We ran WC on beta-chromic phosphate (space group Cmcm) (in the ferromagnetic phase) and found that its magnetic moment is 0.5 μB per atom. We ran SCAN+rVV10 on orthorhombic NpBi$_2$ (space group Cmce) and found that its magnetic moment is 1.3 μB per atom. When tetragonal TiFePd$_2$ (space group I4/mmm) is calculated with PBEsol+SOC, the magnetic moment is 0.6 μB per atom. We ran PBEsol+SOC on VPd3 (space group P63/mmc) and found that its magnetic moment is 0.3 μB per atom. When rhombohedral Ta$_4$Cr$_3$C$_7$ (space group R3) (parallel spin configuration) is calculated with rMS-RPBEl, the magnetic moment is 0.5 μB per atom. We ran HSE12 on monoclinic Sr$_2$RuFeO$_6$ (space group C2/m) and found that its magnetic moment is 0.8 μB per atom. When tetragonal RuAg$_7$ (space group I4/mmm) is calculated with PBEsol, the magnetic moment is 0.0 μB per atom. We ran PBEsol on Co2B (space group I4/mcm) (+2.4% biaxial strain in the (001) plane, other dimensions held) and found that its magnetic moment is 0.7 μB per atom. In the lab, Co2B (I4/mcm) shows a net moment of 0.54 μB/atom (at a low temperature, by magnetometry, on a single crystal).